DFT results

Measurements on MnO (Fm-3m) find an ordered moment of 4.58 μB (for Mn). When rock-salt manganese(II) oxide in Fm-3m, #225 is calculated with r2SCAN+U, the maximum atomic magnetic moment μ_max is 4.25 μB, the volume magnetization μ0M is 0.00 T and the energy gain of the FM state over the most stable alternative spin configuration is -71 meV per magnetic atom. We ran r2SCAN on the V(Se)⁰ defect in Pt2Se3 in R-3m, #166 and found that its net moment change per monovacancy (ΔM_vac) is 0.00 μB. We ran r2SCAN on the (012) surface of Mg2Cu in Fddd and found that its work function Φ is 3.8 eV. We ran r2SCAN on Ba3Ta4O12(100) in Im-3m, #229 and found that its ΔE_ads of undissociated CH4 at the r²SCAN level is -0.23 eV. In experiments on SrNdCuS3 (Pnma), the band gap is 1.94 eV (powder, diffuse reflectance). When SrNdCuS3 in Pnma is calculated with HSE06 (remark: 4f levels left out), the calculated band gap Eg is 1.9 eV. When the (100) surface of TiFeSb in F-43m is calculated with r2SCAN, the surface formation energy is 1.6 J/m^2. When ordered ScSe0.2S0.8 in R-3m, #166 is calculated with r2SCAN, the net spin moment is 0.0 μ_B/atom. We ran r2SCAN+D4 on Ho3AlC3 in P3m1, #156 and found that its volumetric mass density is 7.30 g cm⁻³, its decomposition energy ΔEd (compound minus competing phases) is 391 meV atom⁻¹ and its N(EF) is 0.63 per eV per atom.